First-principles data

When MgZn3O4 (P-4m2) is calculated with revTPSS, the calculated direct gap Eg,dir is 1.135 eV. When MgZn3O4 (alloy, P63mc) is measured, the band gap is 3.83 eV (film, optical absorption). We ran evGW@r2SCAN on Au2LiNaF8 (C2/m) (under biaxial strain of +1.2% in the (001) plane) and found that its calculated direct gap Eg,dir is 8.077 eV. We ran SOGGA11-X on CuIn3Cl4 (I-42m) and found that its calculated direct gap Eg,dir is 4.279 eV. We ran HSE06 on wurtzite InSb (P63mc) (-0.75% uniaxial strain along [0001]) and found that its calculated direct gap Eg,dir is 0.393 eV, its E(ε) − E(0) is 0.516 meV atom⁻¹ and its uniaxial stress σ (positive in tension) is -0.623 GPa. When unstrained InSb (F-43m) is measured, the band gap is 0.17 eV (298 K). When Ge3Si (P3m1) is calculated with evGW0@r2SCAN (remark: doubtful), the calculated direct gap Eg,dir is 0.872 eV. We ran RS-DDH on Sr2CaPbTe4 (P2/m) and found that its calculated direct gap Eg,dir is 2.943 eV. When H4SnAs2F2 (C2/m) is calculated with HSE06+D3(BJ), the calculated direct gap Eg,dir is 1.486 eV. When CdK4P2 (R-3m) (at the lattice parameters of K4CdAs2) is calculated with HSE06@PBE, the calculated direct gap Eg,dir is 1.433 eV. We ran HSE06 on NbLaCa2O6 (R3) (under 8 GPa) and found that its calculated direct gap Eg,dir is 5.459 eV. When Mg4SSe2Te (P-4m2) (+0.8% strain applied along the [110] axis) is calculated with r²SCAN, the calculated direct gap Eg,dir is 2.761 eV. We ran HSE06 on ZrKF5 (Immm) (under biaxial strain of -0.5% in the (001) plane) and found that its calculated direct gap Eg,dir is 8.319 eV. We ran PBEsol on BiScO4 (P2/c) and found that its calculated direct gap Eg,dir is 1.114 eV.